Simulation summary

revTPSS run on tetragonal SrO2 (I4/mmm, #139) finished: lattice parameter a = 3.533 Å, length of lattice vector c = 6.720 Å; vs experiment: a = 3.567, c = 6.616 Å (tetragonal CaC2 type)
optB86b-vdW run on alpha-Bi finished: lattice parameter a = 4.563 Å, length of lattice vector c = 11.765 Å; vs experiment: a = 4.55, c = 11.862 Å (rhombohedral)
HSEsol run on claudetite (As2O3) (P21/c, #14) finished: lattice parameter a = 4.520 Å, length of lattice vector b = 13.028 Å, length of lattice vector c = 6.725 Å, angle between the a and c axes = 126.94 °; vs experiment: a = 4.546, b = 13.001 Å (X-ray diffraction, on the paper's own axes)
optB86b-vdW run on ZB InP finished: lattice parameter a = 5.919 Å; vs experiment: a = 5.87 Å (cubic, single crystal)
vdW-DF3-opt2 run on orthorhombic In4Se3 (Pnnm, #58) finished: lattice parameter a = 12.388 Å, length of lattice vector b = 15.262 Å, length of lattice vector c = 4.142 Å; vs experiment: a = 15.297, b = 12.308, c = 4.081 Å (orthorhombic layered, X-ray diffraction, on the paper's own axes)
PBE run on Nb3Ir (Pm-3n) finished: lattice parameter a = 5.164 Å; vs experiment: a = 5.135 Å (A15)
r2SCAN+D4 run on rhombohedral CrBr3 finished: lattice parameter a = 6.345 Å, length of lattice vector c = 18.526 Å; vs experiment: a = 6.26, c = 18.2 Å (hexagonal cell)
LAK run on RhSn2 (I4/mcm) finished: lattice parameter a = 6.558 Å, length of lattice vector c = 5.819 Å; vs experiment: a = 6.398, c = 5.643 Å (CuAl2 type, quenched from above 500 C)